## VC (vanadium(IV) carbide) (P6_3/mmc), initialized in the NiAs-type phase
r2SCAN results
volume: 9.3 Å3/atom
measured: VC (Fm-3m): volume = 9.14 Å³/atom (diffraction)

## Al5CoNb (P4/mmm)
r2SCAN results
density of states within about 0.2 eV of the Fermi energy: 0.445 states/eV per atom